At the DFT-r2SCAN level, a neutral Zn-site vacancy (V_Zn) in Mg₁₀Zn₁₀W₆ON₂₄Te (space group P3, No. 143) shows a change of the net moment by a vacancy of 0.00 μB.
According to r2SCAN+rVV10, the (111) surface of Ba2MgSe3 (space group Pnma) has a surface energy of 0.69 J/m².
At the r2SCAN+U level, FeCr₂O₄ (space group I4₁/amd, No. 141) shows a largest atomic moment of 3.32 μB, a magnetisation of 0.31 T and a lead of parallel spins over the best other order of -38 meV per magnetic atom. Experimentally, FeCr2O4 (phase not stated) has a saturation moment per atom of 0.12 μB (4.2 K, measured at 10 kOe).
According to r2SCAN+rVV10, Hg4CdTeSe4 (space group I-4m2) has a density of 7.52 g/cm³, an energy above competing phases of 23 meV/atom, a cohesive energy of 2.05 eV/atom and a states at Fermi level of 0.01 per eV per atom.
According to DFT-r2SCAN, pyrochlore Dy₂Sn₂O₇ has a volume of 12.7 Å³ per atom.
At the DFT-HSE06 level, NaY₁₁Zr₃TcO₂₄ (space group P1, No. 1) shows a computed band gap of 2.39 eV.
According to DFT-r2SCAN, Lu₃Cu₃AlSi₂ (space group Cmc2₁, No. 36) has a mean energy of a set of vacancies of 2.05 eV.
At the DFT-r2SCAN level, Sc4Ta4SiC6 (space group P2/m) shows a magnetic moment of 0.00 μB per atom.
At the r2SCAN+rVV10 level, BiSc3Ge12Se18 (space group R-3) shows a volume of 23.8 Å³ per atom.
According to DFT-r2SCAN, NiIr2 (space group Immm) has a magnetic moment of 0.00 μB per atom.
According to r2SCAN+rVV10, AgCoSbTe₃ (space group P2₁, No. 4) has a density of 7.87 g/cm³, an energy above competing phases of 82 meV/atom, a cohesive energy of 3.15 eV/atom and a states at Fermi level of 0.50 per eV per atom.
At the DFT-r2SCAN level, a (110) slab of ordered Sn₀.₂₅Ge₀.₇₅ (space group P4̄m2, No. 115) shows a surface energy of 0.93 J/m².
According to DFT-r2SCAN, TaMo₂N₄ (space group P3̄m1, No. 164) has a volume of 11.2 Å³ per atom.
According to r2SCAN+rVV10, CsLiHfTe₃ (space group Cmcm, No. 63) has a density of 5.97 g/cm³, an energy above competing phases of 5 meV/atom and a cohesive energy of 3.93 eV/atom.
At the r2SCAN+rVV10 level, HgV2O6 (space group P-1) shows a volume of 12.9 Å³ per atom. In experiments on HgV2O6 (Pbca), the volume is 11.69 Å³/atom (293 K, diffraction).
According to DFT-r2SCAN, a (101̄0) slab of rhombohedral perovskite KNbO₃ has a surface energy of 0.91 J/m².
According to DFT-r2SCAN, Cu6CdAl8ThO24 (space group Pm-3) has a bulk modulus of 232 GPa.
According to DFT-HSE06, Pm₂Cd₃F₁₂ (space group P3̄, No. 147) (remark: 4f levels left out) has a computed band gap of 5.76 eV.
At the r2SCAN+U level, Mo2O5 (space group C2/m) shows an overpotential of oxygen evolution of 1.59 V, a free energy of the step from OH to O of 0.55 eV, a free energy of adsorbed OH of 0.72 eV and a distance from 1.6 eV of the free energy of the step from OH to O of 1.05 eV.
At the DFT-r2SCAN level, a (213̄1) slab of PbGe₅₁ (space group R3, No. 146) (remark: may be polar) shows a surface energy of 1.14 J/m².
According to DFT-r2SCAN, a (010) slab of Ca₅Tc₆O₂₄ (space group C2, No. 5) (remark: on the first side of (010), next to Ca and O) has a barrier to splitting gaseous H2 in r2SCAN of 1.24 eV, a barrier to splitting adsorbed H2 in r2SCAN of 1.33 eV and a transition-state energy for splitting H2 in r2SCAN of 1.24 eV.
At the DFT-r2SCAN level, a dilute O solute in Lu₅W₂N₅ (space group I4/mmm, No. 139) shows a heat of solution of O on N's site of -6.97 eV, a heat of solution of O on N's site at saturation of -0.19 eV and a change of volume by one atom of O on N's site of -1.5 Å³.
According to DFT-r2SCAN, the (201) surface of MgAs2O4 (space group P42/mbc) has a surface energy of 0.50 J/m².
According to DFT-HSE06, Tb2Se3 (space group Fddd) (remark: 4f levels left out) has a computed least direct gap of 2.10 eV.